Computed values

When Co2NiCu3 in P-3m1 is calculated with SCAN, the electronic DOS in a window of about ±0.4 eV centered on the Fermi energy is 0.632 states/eV per atom, the DOS spin polarization near EF is -56.63 % and the largest local spin magnetic moment μ_spin is 1.950 μB.
We ran PW91 on Al substituting for Ge (Al_{Ge}) in orthorhombic GeSnO4 in Cmmm, no. 65 (1 in every 4 substituted) (remark: doubtful: it includes the strain energy of another functional's geometry) and found that its energy of substitution is -2.58 eV.
When trigonal GaTlPAs(11-20) surface in P3m1, no. 156 (slab thickness = 4.1 Å) is calculated with DFT (PBEsol), the ionization potential is 5.44 eV.
We ran optB86b-vdW on neutral interstitial B (B_{i}) in rhombohedral Al5BN6 in R3, no. 146 (supercell size: 48 atoms) and found that its total spin magnetic moment of the cell is 1 μB and its largest local spin magnetic moment μ_spin is 0.252 μB.
We ran DFT (PBEsol) on trigonal Ga3Pt2(0001) surface in P-3m1, no. 164 (slab thickness = 10.4 Å) and found that its workfunction is 4.39 eV.
When a neutral Ta antisite on the Mo site (Ta_{Mo}) (site 1 of 2) in orthorhombic Mo2WTaS8 in Pmm2, no. 25 (pure-element reservoirs, 24-atom supercell) is calculated with PBE+D3(BJ), the defect formation enthalpy ΔHf is -0.46 eV.
When chalcopyrite InCuS2(110) surface (slab thickness = 7.8 Å) is calculated with HSE06 hybrid DFT, the calculated Eg is 1.75 eV. When bulk InCuS2 (chalcopyrite, I-42d) is measured, the band gap is 1.5 eV.
We ran DFT (PBEsol) on SnSiO4 in Pmn21 and found that its lattice parameter along the a axis is 2.963 Å, its unit-cell parameter b is 9.105 Å, its c is 4.429 Å, its density is 5.859 g/cm3, its mean nearest-neighbour distance is 1.861 Å and its mean nearest-neighbour (NN) distance of tin for a coordination number of 6 is 2.036 Å.
We ran DFT (PBEsol) on rock-salt CdS in Fm-3m, no. 225 and found that its bulk modulus is 85 GPa. As measured, CdS (P63mc) has a bulk modulus of 62 GPa.
When monoclinic Pb2SSe in Cm, no. 8 is calculated with DFT (PBE), the bulk modulus is 28 GPa.
We ran r²SCAN+rVV10 on trigonal ZnMgSSe in P3m1, no. 156 and found that its volume is 22.5 Å³ per atom.
We ran DFT-LDA on a neutral vanadium-site vacancy (v_{V}) in tetragonal VGaAg2Te4 in I-4, no. 82 (supercell size: 32 atoms) and found that its mean radial displacement of the defect's first coordination shell (positive outward) is -0.286 Å and its maximum host-atom displacement is 0.289 Å.
We ran DFT-LDA on cubic CoAl3(111) surface in Pm-3m, no. 221 (slab thickness = 6.5 Å) and found that its surface energy per unit area is 1.07 J m-2.
When tetragonal SnAuCu(001) surface in I4/mmm, no. 139 (slab thickness = 13.0 Å) is calculated with DFT (PBEsol), the electronic DOS in a window of about ±0.2 eV centered on the Fermi energy is 0.336 states/eV per atom.
When a sheet of InGaSe2 in Cm (2 layers) is calculated with PBE+D3(BJ), the E_vac − E_CBM is 4.34 eV.
We ran DFT (PBEsol) on the (11-20) surface of AlCo in P-6m2 (6.8 Å film) and found that its mean nearest-neighbour distance is 2.377 Å, its separation of the film's two opposite outermost atomic planes is 5.630 Å and its minimum nearest-neighbour distance is 2.363 Å.
We ran revPBE on a (001)-cut slab of NiSi (approximately 8 Å thick) and found that its electronic DOS in a window of about ±0.2 eV centered on the Fermi energy is 0.526 states/eV per atom.
When orthorhombic Hf2CSi(100) surface in Pmn2_1, no. 31 (slab thickness = 8.0 Å) is calculated with PET-MAD-S 1.6 (machine-learned potential), the surface energy per unit area is 2.58 J m-2.
When orthorhombic Ga2PAs(100) surface in Pmn2_1, no. 31 (slab thickness = 7.9 Å) is calculated with PBE+D3(BJ), the calculated Eg is 1.64 eV. Experiment gives bulk Ga2PAs (alloy, F-43m) a band gap of 2.0 eV (300 K).
We ran DFT (PBEsol) on ZrAgCu4 in F-43m (remark: doubtful: the k-mesh, or the interpolation on it, may be too coarse) and found that its electronic DOS in a window of about ±0.4 eV centered on the Fermi energy is 0.456 states/eV per atom.
We ran r2SCAN meta-GGA on the (0001) surface of Ti2O3 in R-3c (9.2 Å film) and found that its electronic DOS in a window of about ±0.2 eV centered on the Fermi energy is 0.997 states/eV per atom.
When BaSrTi2O6 in Fm-3m is calculated with DFT (PBEsol), the mean clamped-ion dielectric constant is 6.576, the orientationally averaged refractive index in the long-wavelength limit is 2.564 and the signed birefringence (nε − nω) is 0.000. As measured, Ba0.5Sr0.5TiO3 (alloy, Pm-3m) has an electronic permittivity of 5.72 (298 K, square of refractive index, film deposited at 40% OMR, refractive index squared) and a refractive index of 2.45 (film, at 470 nm, 298 K).
When tetragonal Pb2Pd in I4/mcm, no. 140 is calculated with DFT (PBE), the electronic DOS in a window of about ±0.2 eV centered on the Fermi energy is 0.523 states/eV per atom.
When MgIn2N2 in R-3m is calculated with SevenNet-l3i5 (machine-learned potential), the volume is 14.9 Å³ per atom.
We ran DFT (PBE) on orthorhombic MoWTa(100) surface in Fmm2, no. 42 (slab thickness = 8.0 Å) and found that its calculated Eg is 0.00 eV.
When a two-dimensional (2D) nanosheet of rhombohedral BiSnSbTe4 in R-3m, no. 166 (2-layer slab) is calculated with r²SCAN+rVV10, the ionization potential is 4.92 eV.
We ran MACE-MPA-0 (machine-learned potential) on orthorhombic Pt2MoW in Pmm2, no. 25 and found that its G_VRH is 135.9 GPa, its Young's modulus (Voigt–Reuss–Hill average) is 355.8 GPa and its Poisson's ratio from the Hill-averaged bulk and shear moduli is 0.309.
We ran PET-OMat-S (machine-learned potential) on hexagonal NbTaSc2N4 in P-6m2, no. 187 and found that its bulk modulus is 254 GPa.
When a (11-20) film of AlBAs2 (about 9 Å thick ({110} on the underlying cubic axes), with Sb for the outermost As) is calculated with HSE06 hybrid DFT, the ionization potential is 5.16 eV.
When hexagonal LaCl3(0001) surface in P6_3/m, no. 176 (slab thickness = 8.8 Å) is calculated with DFT (PBE), the ionization potential is 7.21 eV.
We ran DFT-LDA on a two-dimensional (2D) nanosheet of rhombohedral BiSbSeTe2 in R3m, no. 160 (1L) (remark: doubtful: it includes the strain energy of another functional's geometry) and found that its formation energy per atom is -0.16 eV/atom.
When monoclinic Al2B3As2P3 in Cm, no. 8 is calculated with PET-MAD-S 1.6+D3(BJ) (machine-learned potential), the G_VRH is 80.43 GPa, the Young's modulus (Voigt–Reuss–Hill average) is 193.0 GPa, the highest Γ-point phonon frequency of the simulation cell is 708.0 cm^-1, the Al2B3P5–Al2B3As5 mixing energy (Cm endmembers as reference) is 21.99 meV/atom, the Poisson's ratio from the Hill-averaged bulk and shear moduli is 0.200 and the Vickers hardness HV from an empirical formula is 12.14 GPa.